Calculated properties

PBEsol gives ordered Cs0.5K0.5LiTe (P4mm) a volume of 32.1 Å3/atom. HSE06 predicts that CaSnN2 (I-42d) (remark: doubtful: the cell is unstable against strain in DFT) has a single-crystal elastic constant C44 of 68.54 GPa, a VRH Poisson's ratio of 0.337, a polycrystalline longitudinal sound velocity of 5.236 km/s, a vt (polycrystal) of 2.595 km/s and a Debye temperature (elastic) of 345.3 K. HISS predicts that HfSn3SSe7 (P3m1) has a calculated band gap Eg of 1.42 eV. PET-MAD-S 1.6 (machine-learned potential) predicts that BaZnOTe (P3m1) (remark: without LO-TO splitting) has a maximum zone-center phonon frequency (no LO-TO splitting) of 517 cm⁻¹. AM05 gives zincblende BN a calculated smallest direct gap of 8.780 eV. When BN (hexagonal (h-BN), P63/mmc) is measured, the smallest direct gap is 6.45 eV (film, doped, 300 K, photocurrent excitation spectroscopy). vdW-DF-C09 predicts that TiWS2Te2 (P-6m2) has a maximum site-projected spin moment of 0.000 μ_B. r²SCAN+rVV10 gives RuPt3 (Pmmm) a ΔEf of 0.01 eV atom⁻¹. HSE06 gives SrCa2N2 (P-3m1) a calculated smallest direct gap of 2.944 eV. vdW-DF2 predicts that Ga2Al4N3As3 (P3m1) has an average DOS within approximately ±0.4 eV of the Fermi level of 0.097 states/eV per atom. LDA gives CuAgB2S4 (I-4) (+2.4% biaxial strain in the (100) plane) a calculated smallest direct gap of 1.969 eV. OFR2 predicts that MgLa2Y (P4mm) has a ΔEf of -0.04 eV atom⁻¹. GAM gives Ag2TlInI4 (P2/m) (on the lattice of Na2TlInI4) a calculated band gap Eg of 1.85 eV.